Computed values

With PBEsol+D3(BJ), we obtain for Cd3PBrI2 [Pm] a calculated smallest direct gap of 1.216 eV.

With hybrid DFT (HSE06), we obtain for stannite Cu2ZnSiTe4 (-0.75% uniaxial strain along [110]) a calculated smallest direct gap of 1.160 eV, a strain energy per atom of 0.335 meV/atom and an axial stress under uniaxial loading (tensile positive) of -0.587 GPa. Experiment gives unstrained Cu2ZnSiTe4 (stannite, I-42m) a band gap of 1.47 eV (300 K, direct).

Calculations on 2H-WS2 [P63/mmc] (-1.5% uniaxial strain along [1-100]) with HSE06+D3(BJ) yield a calculated smallest direct gap of 2.337 eV. Experimentally, unstrained WS2 (P63/mmc) has a smallest direct gap of 2.0 eV (300 K, A exciton transition energy, exciton binding not added).

With hybrid DFT (HSE06), we obtain for chalcopyrite CuGaSe2 (+1% biaxial strain in the (100) plane) a calculated smallest direct gap of 1.327 eV, a strain energy per atom of 1.177 meV/atom and an average in-plane stress (tensile positive) of 0.836 GPa. As measured, unstrained CuGaSe2 (I-42d) has a band gap of 1.7 eV (experimental value quoted from Samanta).

With HISS, we obtain for orthorhombic perovskite SrZrO3 [Pnma] (+1% biaxial strain in the (001) plane) a calculated smallest direct gap of 6.142 eV.

With HSEsol, we obtain for K2TeBr4I2 [C2/m] a calculated smallest direct gap of 2.651 eV.

Calculations on Pb2TeBr2 [R-3m] with HISS yield a calculated smallest direct gap of 2.400 eV.

With DD-r2SCANH, we obtain for SnSiO4 [Cmmm] (at 15 GPa) a calculated smallest direct gap of 6.209 eV.